Calculated properties

Bi₂Sr₂S₇ (Imma), P = 8 GPa by GGA-PBEsol => computed energy gap 0.0 eV
Y2GaAlN4 (C2/m), +1% uniaxial strain along [010] by LDA => computed energy gap 1.0 eV
IrCuZn6 (Pmm2) by HSE => computed energy gap 0.0 eV
In₄PAsSb₂ (I4̄2m) by r2SCANh => computed energy gap 0.5 eV
InAl₃Zn₄La₄ (Pm), uniaxial [100] strain of -0.75% by HISS => computed energy gap 0.0 eV
Mo₈Ta (I4/mmm), +0.5% (100) biaxial strain by r²SCAN => computed energy gap 0.0 eV
MnGe4S5 (I4) by HISS (remark: not the ground state) => computed energy gap 1.8 eV
Ca3SiO (Imma), +2% uniaxial strain along [100], other dimensions held by GW (G₀W₀@r2SCAN) => computed energy gap 0.9 eV; vs expt.: unstrained Ca3SiO (Imma): band gap = 0.87 eV (powder, diffuse reflectance)
Y2CuZn4Ga3 (P-4m2), -1% biaxial strain in the (100) plane by HSE => computed energy gap 0.0 eV
Zn₂Sc₂O₅ (P3̄m1) by RS-DDH => computed energy gap 4.5 eV
La₄SbP₂Se (P2/m) by HSE => computed energy gap 0.0 eV
Ag₃PSe₄ (Pmn2₁) by MS0 => computed energy gap 0.9 eV